- KMgH3 (space group Pm-3m): PBEsol bulk modulus B0 37 GPa
- scheelite calcium tungstate: PET-OMAD-S (machine-learned potential) bulk modulus B0 82 GPa [measured: bulk modulus = 78 GPa]
- hexagonal nickel selenide (space group No. 194): PBEsol bulk modulus B0 138 GPa
- KTlO2 (space group No. 166): PBEsol bulk modulus B0 83 GPa
- rutile SnO2 (space group P42/mnm): PBEsol bulk modulus B0 192 GPa [measured: bulk modulus = 200 GPa (cassiterite, isothermal)]
- half-Heusler LiInSi: PBEsol bulk modulus B0 55 GPa
- CsK2P (space group No. 225): AM05 bulk modulus B0 17 GPa
- Nb (niobium), under 3 GPa pressure: PET-OMAD-S (machine-learned potential) bulk modulus B0 158 GPa [measured: Nb (bcc, Im-3m) at ambient pressure: bulk modulus = 169 GPa]
- B1 barium sulfide, under biaxial strain of +2% in the (001) plane: PBEsol bulk modulus B0 40 GPa [measured: unstrained BaS (Fm-3m): bulk modulus = 55.6 GPa]
- cubic boron arsenide: LDA bulk modulus B0 147 GPa [measured: bulk modulus = 148 GPa (cubic)]
- TaTiNbN3 (space group I4mm): MACE-MPA-0 (machine-learned potential) bulk modulus B0 285 GPa
- B2AsN (space group P-4m2): PET-OMAD-S (machine-learned potential) bulk modulus B0 196 GPa
- rock-salt potassium hydride: PBEsol bulk modulus B0 15 GPa [measured: bulk modulus = 15.6 GPa (powder, high-pressure X-ray diffraction)]
- ZnCu (space group No. 194): PBEsol bulk modulus B0 134 GPa [measured: ZnCu (Pm-3m): bulk modulus = 116.2 GPa (298 K, adiabatic)]
- ordered Mg0.5Zn0.5Se (space group No. 156), under biaxial strain of -0.5% in the (0001) plane: PBEsol bulk modulus B0 57 GPa
- YCu (space group No. 221): PBEsol bulk modulus B0 78 GPa [measured: bulk modulus = 70.5 GPa (single crystal, from single-crystal elastic constants)]
- alpha-calcium: PBE bulk modulus B0 18 GPa [measured: bulk modulus = 17.5 GPa (298 K)]
- AgRh3 (space group Pm-3m): PET-OMAD-S (machine-learned potential) bulk modulus B0 231 GPa
- rock-salt zirconium carbide (space group No. 225), under 1.5 GPa pressure: PBEsol bulk modulus B0 243 GPa [measured: ZrC (cubic, Fm-3m) at ambient pressure: bulk modulus = 223 GPa (293 K, polycrystal average from single-crystal data)]
- B1 sodium iodide, under 0.5 GPa pressure: PET-OMAD-S (machine-learned potential) bulk modulus B0 19 GPa [measured: NaI (Fm-3m) at ambient pressure: bulk modulus = 15.1 GPa (piston volume)]
- Ta3HfC4 (space group No. 123): PET-OMat-S (machine-learned potential) bulk modulus B0 290 GPa
- ZrGeO4 (zirconium germanate) (space group No. 88): PBEsol bulk modulus B0 224 GPa [measured: bulk modulus = 238 GPa (high-pressure angle-dispersive powder X-ray diffraction)]
- PtIn2 (space group No. 225): PBEsol bulk modulus B0 108 GPa
- B1 magnesium sulfide: PBEsol bulk modulus B0 79 GPa [measured: bulk modulus = 78.9 GPa]